evGW@r²SCAN predicts that CuNCO (space group P21/m) (-0.75% biaxial strain in the (001) plane) has a calculated energy band gap of 5.44 eV.
PBEsol gives Ni4Co3Pt3 (space group P3m1) (on the lattice of Fe3Co3Ni4) a calculated energy band gap of 0.00 eV.
HSE06 gives Mg5CdTe6 (space group P3m1) a calculated energy band gap of 2.58 eV.
HSE06 predicts that Ca2SnO4 (space group Pbam) (+1.5% biaxial strain in the (010) plane) has a calculated energy band gap of 4.33 eV. Measurements on unstrained Ca2SnO4 (Pbam) find a band gap of 5.05 eV.
PBEsol predicts that TiTaMoIr (space group F-43m) has a calculated energy band gap of 0.00 eV.
HSE06 gives zircon-type scandium phosphate (+0.8% uniaxial strain along [100]) a calculated energy band gap of 6.66 eV. When unstrained ScPO4 (I41/amd) is measured, the band gap is 7.2 eV.
HSE06 predicts that ordered Mg0.2Hg0.8S0.4Se0.6 (space group R3m) (-0.75% biaxial strain in the (0001) plane) has a calculated energy band gap of 0.35 eV.
r2SCAN predicts that Co4Ga3Al (space group R-3m) (at 3 GPa) has a calculated energy band gap of 0.00 eV.
LDA predicts that carbon ditelluride (CTe2) (space group P42/mnm) (at 1 GPa) has a calculated energy band gap of 0.00 eV.
optB88-vdW gives PbGe14Si (space group P3m1) (at 2 GPa) a calculated energy band gap of 0.00 eV.
r²SCAN+rVV10 gives Rb2SrSn2S4 (space group C2/m) (+2% biaxial strain in the (001) plane, other dimensions held) a calculated energy band gap of 1.07 eV.
r²SCAN+D3(BJ) predicts that gray arsenic (space group R-3m) (at 2 GPa) has a calculated energy band gap of 0.00 eV. Measurements on As (grey amorphous) at ambient pressure find a band gap of 1.2 eV (300 K).